Computed values

MACE-MPA-0 (machine-learned potential) run on InYB₂N₄ [Cm], at 10 GPa (remark: without LO-TO splitting) finished: highest-frequency Γ mode without LO–TO splitting = 1294 cm-1
DFT-PBE run on lanthanum bismuth antimonide (La₄BiSb₃) [Pm3̄m], -1.5% uniaxial strain along [001] finished: average volume per atom = 35 Å^3/atom
DFT (LDA) run on PbSeO3 [P21/m] finished: average volume per atom = 15 Å^3/atom [experiment: volume 16.00 Å³/atom (diffraction)]
DFT-PBE run on zinc-blende ZnS [F4̄3m], -2.4% uniaxial strain along [110] finished: theoretical minimum direct band gap = 1.940 eV [experiment: unstrained ZnS (sphalerite, F-43m): band gap 3.6 eV]
AM05 run on Ta5Nb5Si6 [I-4] finished: D(E) averaged from about 0.4 eV below to about 0.4 eV above EF = 0.396 states/eV per atom
CHGNet 0.3.0 (machine-learned potential) run on bismuth yttrium aluminum oxide (Bi₂YAlO₆) [P4/mmm] (remark: without LO-TO splitting) finished: highest-frequency Γ mode without LO–TO splitting = 807 cm-1
DFT-PBEsol run on Au2CuSn3 [P-3m1] finished: D(E) averaged from about 0.4 eV below to about 0.4 eV above EF = 0.363 states/eV per atom
MACE-MPA-0 (machine-learned potential) run on BiSb3S6, sheet, +1.6% biaxial strain in its plane (remark: doubtful: it relaxed to a cell whose proportions differ from the given one's by over 8%) finished: elastic strain energy = 1.649 meV atom⁻¹, average in-plane stress σ2D (+ tensile, − compressive) = 0.557 N/m
MACE-MPA-0 (machine-learned potential) run on Ag2MnSnS4 [I-42m], -1% biaxial strain in the (001) plane finished: average volume per atom = 24 Å^3/atom
DFT-PBEsol run on Ti₂Cl₃Br₃, freestanding sheet, +2% biaxial strain in its plane (remark: doubtful) finished: electron affinity (EA) = 5.0 eV
hybrid DFT (HSE06) run on AlSrGeH [P3m1] finished: theoretical band-gap energy = 1.1 eV
HSE06@PBE run on sodium lithium niobium oxide (NaLiNb₂O₆) [R3] finished: theoretical minimum direct band gap = 5.106 eV
DFT-PBE run on tantalum niobium nitride (TaNbN₂) [Pmm2], at 5 GPa finished: D(E) averaged from about 0.2 eV below to about 0.2 eV above EF = 0.065 states/eV per atom
DFT-PBE run on Ga₃In₂SbAs₄ [R3m] finished: formation energy per atom = -0.2 eV/atom
DFT-PBEsol run on CrB [Cmcm], +1% uniaxial strain along [010] finished: theoretical band-gap energy = 0.0 eV [experiment: unstrained CrB (orthorhombic, Bf type, Cmcm): band gap 0 eV (metallic, no gap)]
MACE-MPA-0 (machine-learned potential) run on MgSr₂B₂O₆ [C2/m], +1.5% biaxial strain in the (010) plane finished: average volume per atom = 12 Å^3/atom [experiment: unstrained MgSr2B2O6 (C2/m): volume 11.35 Å³/atom (113 K, diffraction)]
MACE-MPA-0 (machine-learned potential) run on gallium aluminum arsenide (Ga₃AlAs₄) [Cm], -1% biaxial strain in the (001) plane finished: elastic strain energy = 1.667 meV atom⁻¹, average in-plane stress (tensile positive) = -1.147 GPa
DFT-PBE run on Ta2NbMo2C5 [I4/mmm], -3% biaxial strain in the (001) plane finished: average volume per atom = 10 Å^3/atom
DFT-PBE run on BaGeAs2 [P3m1], on the lattice of PbGeAs2 finished: D(E) averaged from about 0.2 eV below to about 0.2 eV above EF = 0.820 states/eV per atom, Fermi velocity averaged over the Fermi surface = 2.543 10⁵ m/s
RPBE run on Ti-Mo-Co compound TiMoCo [Ima2], +1.2% biaxial strain in the (100) plane finished: D(E) averaged from about 0.2 eV below to about 0.2 eV above EF = 1.061 states/eV per atom
DFT-PBE run on Sc-V-Fe compound ScVFe₄ [P3̄m1] finished: formation energy per atom = -0.1 eV/atom
PW91 run on Zr₃CN [R3̄], -3% biaxial strain in the (0001) plane finished: D(E) averaged from about 0.2 eV below to about 0.2 eV above EF = 0.677 states/eV per atom
MACE-MPA-0 (machine-learned potential) run on Al4P3As [R3m], +2.25% shear strain between [1-100] and [0001] finished: elastic strain energy = 1.262 meV atom⁻¹, shearing stress = 0.847 GPa
MACE-MPA-0+D3(BJ) (machine-learned potential) run on scandium indium nitride (ScInN₂) [Fd3̄m] finished: formation energy per atom = -1.0 eV/atom